Al₂InSb₃ (space group C2, No. 5); r2SCAN; V/N: 31.3 A^3/atom
Y3Ir (space group Pnma); PET-OMat-S (machine-learned potential); V/N: 27.0 A^3/atom
SrZnO2 (space group Pnma); rigid-ion Morse (force field); V/N: 13.9 A^3/atom; vs expt.: volume 13.90 Å³/atom (diffraction)
Nb6Mo6Pb2SiGe (space group R3); MACE-MPA-0 (machine-learned potential); V/N: 17.2 A^3/atom
Sc₄Y₃GdO₁₂ (space group Pm, No. 6); r2SCAN; V/N: 12.3 A^3/atom
Pt₄VTa₃ (space group Fmm2, No. 42); SevenNet-0 (machine-learned potential); V/N: 16.2 A^3/atom
Pt₄RhTa₅ (space group P4/mmm, No. 123); MACE-MPA-0 (machine-learned potential); V/N: 16.3 A^3/atom
Sr₂P (space group Fd-3m, No. 227); r²SCAN+D3(BJ); V/N: 41.3 A^3/atom
Ni₈LaCa₂Sr (space group R3m, No. 160); r2SCAN; V/N: 15.7 A^3/atom
Cr₅MgTe₆Se₂ (space group R3m, No. 160); SevenNet-0 (machine-learned potential); V/N: 26.0 A^3/atom
NaRbO (space group P4/nmm, No. 129); PBEsol; V/N: 17.8 A^3/atom
Zn₃Ni₂Pd₂ (space group R-3m, No. 166); PBEsol; V/N: 12.7 A^3/atom
SnFe₂U₂ (space group P4/mbm, No. 127); MACE-MPA-0 (machine-learned potential); V/N: 18.0 A^3/atom; vs expt.: volume 18.34 Å³/atom (diffraction)
MoVGe₄ (space group Cmme, No. 67); BEEF-vdW; V/N: 15.2 A^3/atom
AlAgAu₂ (space group P4/mmm, No. 123); r²SCAN+D3(BJ); V/N: 16.4 A^3/atom
NbLuSr₂O₆ (space group P2₁/c, No. 14); r²SCAN+D3(BJ); V/N: 13.6 A^3/atom
Cu₃Na₃P₂Se₈ (space group P1, No. 1); PET-OMat-S+D3(BJ) (machine-learned potential); V/N: 22.7 A^3/atom
Sn₃Mg₄GeN₈ (space group P1, No. 1); r2SCAN; V/N: 13.3 A^3/atom
B2 ScPt (space group Pm-3m); PBEsol; V/N: 17.3 A^3/atom; vs expt.: volume 17.45 Å³/atom (diffraction)
Au4Sn2Bi3 (space group C2/m); PBEsol; V/N: 24.4 A^3/atom
Gd2AgZn (space group P4/mmm); r2SCAN; V/N: 23.6 A^3/atom
TiLaO₃ (space group C2/m, No. 12); r2SCAN; V/N: 15.1 A^3/atom; vs expt.: TiLaO3 (Pm-3m): volume 12.05 Å³/atom (diffraction)
SbNbO₄ (space group C2/c, No. 15); r2SCAN; V/N: 13.1 A^3/atom; vs expt.: SbNbO4 (Pna21): volume 13.47 Å³/atom (diffraction)
NiSi₂ (space group Fm-3m, No. 225); PBEsol; V/N: 13.0 A^3/atom; vs expt.: volume 13.17 Å³/atom (diffraction)
YSc4Pd5 (space group P4/mmm); MACE-MPA-0 (machine-learned potential); V/N: 18.9 A^3/atom
BiAu₄Na₂Rb₆Sb₃ (space group Cm, No. 8); r2SCAN; V/N: 35.5 A^3/atom
RhCa₂N₂ (space group I4/mmm, No. 139); PBEsol; V/N: 15.4 A^3/atom
SnGe4 (space group I41/a); SevenNet-l3i5 (machine-learned potential); V/N: 25.9 A^3/atom
Nb8W (space group I4/mmm); PET-OMAD-S (machine-learned potential); V/N: 17.3 A^3/atom
ScAsS₄ (space group P-1, No. 2); r²SCAN+D3(BJ); V/N: 22.6 A^3/atom
VTaSi₂AsP (space group P4mm, No. 99); HSE06; V/N: 14.5 A^3/atom
CoCuIn3 (space group P3m1); PBEsol; V/N: 17.8 A^3/atom